First-principles data

Within DFT (PBE), AgBiS2 (R-3m) is found to have a volume of 22.6 Å³ per atom. As measured, AgBiS2 (P-3m1) has a volume of 22.79 Å³/atom (diffraction).
rhombohedral CdMgS2 (R3m, #160) was studied in MACE-MPA-0 (machine-learned potential), where its volume equals 24.7 Å³ per atom.
CdPbSSe (Pmm2) was studied in PET-MAD-S 1.6 (machine-learned potential), where its volume equals 32.0 Å³ per atom.
Within DFT (PBE), orthorhombic AlBa4Sn3 (Pmm2, #25) (+3.6% (001) biaxial strain) is found to have a volume of 41.7 Å³ per atom.
Within DFT (PBEsol), orthorhombic Al5NbTi2 (Pmm2, #25) is found to have a volume of 15.7 Å³ per atom.
Within DFT (r2SCAN), ZrTaPtZn (P4mm) is found to have a volume of 17.4 Å³ per atom.
Within PBE+U, K3NiVO4 (Cmcm) is found to have a volume of 17.8 Å³ per atom.
Within DFT (PBEsol), rutile TiO2 (P42/mnm) is found to have a volume of 10.3 Å³ per atom. As measured, it has a volume of 10.41 Å³/atom (diffraction).
Within DFT (PBEsol), hcp Ti is found to have a volume of 16.7 Å³ per atom. In the lab, it shows a volume of 17.64 Å³/atom (diffraction).
trigonal GeMgN2 (P3m1, #156) (-1.5% (0001) biaxial strain) was studied in DFT (PBEsol), where its volume equals 11.8 Å³ per atom.
Within DFT (PBEsol), monoclinic Ge2S3SeSn2 (Cm, #8) is found to have a volume of 22.1 Å³ per atom.
Fe3Al (Pm-3m) (at 12 GPa) was studied in MACE-MPA-0 (machine-learned potential), where its volume equals 11.2 Å³ per atom.
orthorhombic Co5FePt6 (Cmmm, #65) (+3% (001) biaxial strain) was studied in MACE-MPA-0 (machine-learned potential), where its volume equals 14.2 Å³ per atom.
cubic FePd (Pm-3m, #221) was studied in DFT (LDA) (remark: not the ground state), where its volume equals 13.0 Å³ per atom.
rhombohedral BrINi (R3m, #160) was studied in PBE+D3(BJ), where its volume equals 25.2 Å³ per atom.
Within DFT (PBEsol), L10 FeNi is found to have a volume of 10.8 Å³ per atom. In experiments on FeNi (P4/mmm), the volume is 11.49 Å³/atom (diffraction).
tetragonal Hg2MgTe3 (I-4m2, #119) was studied in DFT (r2SCAN), where its volume equals 34.9 Å³ per atom.
Within DFT (r2SCAN), rhombohedral NSiTi2 (R-3m, #166) (+2.25% (11-20) biaxial strain) is found to have a volume of 12.9 Å³ per atom.
orthorhombic Mo3Te8W (Imm2, #44) (external pressure of 6 GPa) was studied in r2SCAN+rVV10, where its volume equals 23.1 Å³ per atom.
Within DFT (PBE), Heusler TiRu2Al (Fm-3m) is found to have a volume of 14.1 Å³ per atom.
tetragonal Al2GaInN4 (P-42m, #111) was studied in PET-OMAD-S+D3(BJ) (machine-learned potential), where its volume equals 11.6 Å³ per atom.
TiMo2Al (Fm-3m) was studied in DFT (PBE), where its volume equals 15.6 Å³ per atom.
Within EAM (force field), purple plague (AuAl2) (Fm-3m) (at 8 GPa) is found to have a volume of 18.0 Å³ per atom. Experiment gives AuAl2 (Fm-3m) at ambient pressure a volume of 18.00 Å³/atom (diffraction).
Within DFT (r2SCAN), rhombohedral GeSi2Sn (R3m, #160) is found to have a volume of 24.2 Å³ per atom.